Benchmark for SiO2 (C2/c)

Volume
- calculated, PBE: 13.79 Å³/atom
- experiment: 12.67 Å³/atom (298 K, diffraction)